First-principles data

- GeSi4C2 (Cm, no. 8), neutral silicon vacancy (site 1 of 8), simulation box of 42 atoms: r2SCAN meta-GGA (remark: doubtful: the result may have an error that comes from the set-up or the analysis) average nearest-neighbor outward relaxation at the defect site 0.071 Å
- SrPd2Ge2 (I4/mmm, no. 139), (100)-oriented surface, slab thickness = 4.4 Å: DFT (PBEsol) density of states N(E) averaged over approximately EF ± 0.2 eV 0.692 states/eV per atom
- HfMn2P2 (I4/mmm, no. 139), (100)-oriented surface, slab thickness = 5.7 Å: r2SCAN+rVV10 density of states N(E) averaged over approximately EF ± 0.2 eV 0.497 states/eV per atom, electron spin polarization in an energy window around EF -30.95 %, max. atomic spin moment ms 3.441 μB
- CaCuAl (I4/mmm), neutral Ca vacancy, 30-atom cell, from the pure elements: DFT-LDA (remark: doubtful: it includes the strain energy of another functional's geometry) defect formation energy 2.91 eV
- Ba4SiCl4 (C2/m), La substituting for Ba (next to 4 Cl and 2 Si), 1 in 12: DFT (PBEsol) (remark: doubtful) energy of substitution 0.26 eV
- MgPt5Ga (P4/mmm, no. 123), neutral platinum vacancy (12-fold site), simulation box of 28 atoms: HISS density of states N(E) averaged over approximately EF ± 0.4 eV 0.407 states/eV per atom
- Gd2Mo3O12 (gadolinium molybdate) (P-421m, no. 113), nitrogen-on-oxygen substitution (site 3 of 4), on 1 of 24 sublattice sites: r2SCAN meta-GGA total spin moment per cell 29 μB, max. atomic spin moment ms 6.750 μB
- TcCl3 (technetium(III) chloride) (C2/m, no. 12): r2SCAN+rVV10 lattice parameter along the a axis 6.047 Å, b-axis length 9.480 Å, c 6.230 Å
- ZrTiGe (I4/mmm, no. 139), (001)-oriented surface, slab thickness = 22.3 Å: r2SCAN+SOC density of states N(E) averaged over approximately EF ± 0.2 eV 0.999 states/eV per atom
- W3Pd (Pm-3n, no. 223): DFT (PBEsol) calculated Eg 0.00 eV
- Y5Ir3 (P63/mcm, no. 193), hafnium-on-yttrium substitution (14-fold site), on 1 of 20 sublattice sites: HSE06 hybrid DFT density of states N(E) averaged over approximately EF ± 0.4 eV 0.598 states/eV per atom
- BaCrS2 (P4/nmm, no. 129), (100)-oriented surface, slab thickness = 11.4 Å: r2SCAN+rVV10 density of states N(E) averaged over approximately EF ± 0.2 eV 0.245 states/eV per atom, electron spin polarization in an energy window around EF 100 %, max. atomic spin moment ms 3.615 μB
- Ba2CN2I2 (C2/m), (010) surface, 7.1 Å film: r2SCAN+SOC ionization potential 5.05 eV
- Ca2AgAuAs2 (P-6m2), (11-20) surface, 4.4 Å film: MS0 ionization potential 4.02 eV
- Ba2Ag2CoO2Se2 (I4/mmm, no. 139), (100)-oriented surface, slab thickness = 6.0 Å: SevenNet-0 (machine-learned potential) E_surf 0.62 J/m^2
- FePt2Ga (I4/mmm, no. 139), neutral platinum vacancy, simulation box of 32 atoms: r2SCAN+rVV10 density of states N(E) averaged over approximately EF ± 0.4 eV 0.466 states/eV per atom, electron spin polarization in an energy window around EF -50.40 %, total spin moment per cell 28.09 μB, max. atomic spin moment ms 3.362 μB
- Ba3SrPt3 (R-3, no. 148), (0001)-oriented surface, slab thickness = 12.0 Å: SG4 E_vac − EF 1.92 eV
- Nb8Ru (I4/mmm, no. 139), (101)-oriented surface, slab thickness = 9.2 Å: HSE06 hybrid DFT E_vac − EF 3.64 eV
- LaY2Al9 (C2/m, no. 12), neutral aluminum vacancy (site 3 of 3), relative to the pure elements, supercell of 36 atoms: optB88-vdW (remark: doubtful: it includes the strain energy of another functional's geometry) defect formation energy 1.12 eV
- orthorhombic germanium(II) sulfide (Pnma, no. 62), free-standing 2D crystal, number of layers: 4: rev-vdW-DF2 ionization potential 5.08 eV [observed: GeS (orthorhombic (GeS-type, Pnma)): ionisation energy = 5.7 eV (photoemission)]
- GaGeSb (P-3m1, no. 164): rVV10 density of states N(E) averaged over approximately EF ± 0.4 eV 0.106 states/eV per atom
- NiPbF6 (R-3, no. 148), (10-10)-oriented surface, slab thickness = 4.5 Å: HSE06 hybrid DFT ionization potential 9.79 eV
- AgGaSeS (Pc, no. 7): HSE06 hybrid DFT average volume per atom 23.5 Å^3/atom
- SrCa3Ge2S8 (C2, no. 5): r2SCAN meta-GGA average volume per atom 25.7 Å^3/atom
- LaCu2O4 (I41/a, no. 88), neutral copper vacancy, simulation box of 28 atoms: HSE06 hybrid DFT total spin moment per cell 1 μB, max. atomic spin moment ms 0.686 μB
- V8Ir (I4/mmm, no. 139), (110)-oriented surface, slab thickness = 18.8 Å: r2SCAN meta-GGA E_surf 3.04 J/m^2
- RbIn4I5 (I4/m, no. 87), (100)-oriented surface, slab thickness = 10.9 Å: HSE06 hybrid DFT nearest-neighbor distance averaged over all atoms 3.321 Å, film thickness (nucleus to nucleus) 9.872 Å, shortest interatomic distance 3.203 Å
- TiAu2Sn (P4/mmm, no. 123), neutral titanium vacancy, simulation box of 32 atoms: HSE06 hybrid DFT density of states N(E) averaged over approximately EF ± 0.4 eV 0.487 states/eV per atom
- ZrTeS4 (P2/m), sheet, 3 layers: r2SCAN+rVV10 cleavage energy Ecl 0.29 J/m^2
- LaIrRhSb2 (P4/nmm), (100) surface, 6.8 Å film: vdW-DF-cx (remark: doubtful: it includes the strain energy of another functional's geometry) E_surf 1.32 J/m^2
- TiRhCu (I4mm, no. 107): HSE06 hybrid DFT calculated Eg 0.00 eV
- MoReS4 (Pc, no. 7): OFR2 density of states N(E) averaged over approximately EF ± 0.4 eV 0.486 states/eV per atom